Computed values

Calculations on Bi₂Sb₂S₃Te₃ (No. 12) with HSE06 hybrid DFT yield a computed smallest direct gap of 0.495 eV.
With PET-OMAD-S+D3(BJ) (machine-learned potential), we obtain for Al3PAsSb (P3m1) (+2% uniaxial strain along [11-20]) a cell volume per atom of 23.4 Å³ per atom.
In experiments on SiO2 (P41212), the shear modulus is 39.1 GPa (α-cristobalite, 298 K, isotropic average), the Young's modulus is 65 GPa (low cristobalite, 296 K), the C11 is 59.4 GPa (single crystal, Brillouin scattering), the C12 is 3.8 GPa (Brillouin scattering), the C13 is -4.4 GPa (single crystal, Brillouin scattering) and the C33 is 42.4 GPa (single crystal, Brillouin scattering). Calculations on α-cristobalite SiO₂ with PET-MAD-S 1.6 (machine-learned potential) yield a G_VRH of 40.82 GPa, a VRH Young's modulus of 69.03 GPa, an elastic tensor component C11 of 56.47 GPa, an elastic tensor component C12 of 3.68 GPa, an elastic tensor component C13 of -4.26 GPa and an elastic tensor component C33 of 55.38 GPa.
With PW91, we obtain for SnSi₃C₂Ge₂ (No. 8) an average DOS within approximately ±0.2 eV of the Fermi level of 0.098 states/eV per atom.
With mBJ, we obtain for Zr₅SiN₈ (No. 82) a computed energy gap of 2.07 eV.
Calculations on Zr₂CN (No. 123) (-3% uniaxial strain along [001]) with r2SCAN meta-GGA yield an average DOS within approximately ±0.2 eV of the Fermi level of 0.233 states/eV per atom, a mean Fermi velocity ⟨vF⟩ of 8.591 10⁵ m/s, a ΔE vs. the undeformed cell of 18.74 meV atom⁻¹ and a σ (uniaxial, tension positive) of -16.81 GPa.
With GGA-PBEsol, we obtain for Sc5AlN6 (C2/m) (remark: doubtful: it includes the strain energy of another functional's geometry) an E_form of -1.91 eV atom⁻¹.
Calculations on eta-AuSn₄ (No. 68) with GGA-PBE (remark: doubtful) yield an average DOS within approximately ±0.2 eV of the Fermi level of 0.414 states/eV per atom.
When SnSb (phase not stated) is measured, the band gap is 0 eV (a metal, no gap). Calculations on SnSb (No. 187) with LAK yield a computed energy gap of 0.00 eV.
With PET-MAD-S 1.6 (machine-learned potential), we obtain for Al4PAs3 (R3m) (+1.5% biaxial strain in the (0001) plane) a cell volume per atom of 22.8 Å³ per atom.
Calculations on Ca₂TiSnO₆ (No. 87) (on the lattice of Sr2TiSnO6) with GGA-PBEsol yield a computed energy gap of 2.76 eV.
Calculations on a 2D sheet of MgCdCl₄ with HSE06 hybrid DFT yield a valence band maximum below the vacuum level of 8.83 eV.
With GGA-PBE, we obtain for RbRu₂Ge₂ (No. 70) (+2% biaxial strain in the (100) plane) a maximum distance from Ru to its first-shell neighbors of 2.468 Å and an out-of-plane strain ε⊥ for the (100) orientation of -2.669 %.
With HSE03, we obtain for Na₂BaSi₄ (No. 46) a computed smallest direct gap of 1.497 eV.
Calculations on CdZn₇Te₈ (No. 160) with bond-order (force field) yield a cell volume per atom of 28.1 Å³ per atom.
With r2SCAN meta-GGA, we obtain for ScInN₂ (No. 156) (-1% biaxial strain in the (0001) plane) a cell volume per atom of 14.8 Å³ per atom.
In experiments on Th2Ag (I4/mcm), the volume is 28.06 Å³/atom (diffraction). Calculations on Th2Ag (I4/mcm) with r2SCAN+D3(BJ)-ATM yield a cell volume per atom of 27.7 Å³ per atom.
As measured, Cs2TeCl6 (J1_1 (K2PtCl6 type), Fm-3m) at ambient pressure has a = 10.45 Å. As measured, Cs2TeCl6 (K2PtCl6 type, Fm-3m) at ambient pressure has a density of 3.49 g/cm³ (298 K, pycnometry in toluene). Calculations on vacancy-ordered double perovskite Cs₂TeCl₆ (at 2 GPa) with GGA-PBEsol yield a lattice parameter a of 10.03 Å, a volumetric mass density of 3.989 g/cm^3, a mean NN distance of 2.757 Å, a shortest Cl–neighbor distance in the first coordination shell of 2.532 Å, a maximum distance from Cl to its first-shell neighbors of 2.532 Å and a volume change of -11.30 %.
With PET-OMat-S (machine-learned potential), we obtain for GeAlAsSe (No. 123) an E_form of -0.19 eV atom⁻¹.
Calculations on Ag (No. 225) with DFT-LDA yield an average DOS within approximately ±0.2 eV of the Fermi level of 0.263 states/eV per atom and a mean Fermi velocity ⟨vF⟩ of 14.20 10⁵ m/s.
Calculations on TaSi₃C₄ (No. 8) (on the lattice of GeSi3C4) with GGA-PBEsol yield an average DOS within approximately ±0.2 eV of the Fermi level of 0.333 states/eV per atom.
Calculations on GeSiO₄ (No. 65) (at 4 GPa) with GGA-PBE yield a directionally averaged hole effective mass (harmonic mean) of 1.296 m0.
With HSEsol, we obtain for KMgNiO₆I (No. 149) (+1.2% biaxial strain in the (0001) plane) a magnetization M of 0.20 μB/atom.
Calculations on Zr₂Nb₃C₂N₃ (No. 160) (at 12 GPa) with vdW-DF2 yield a cell volume per atom of 11.8 Å³ per atom.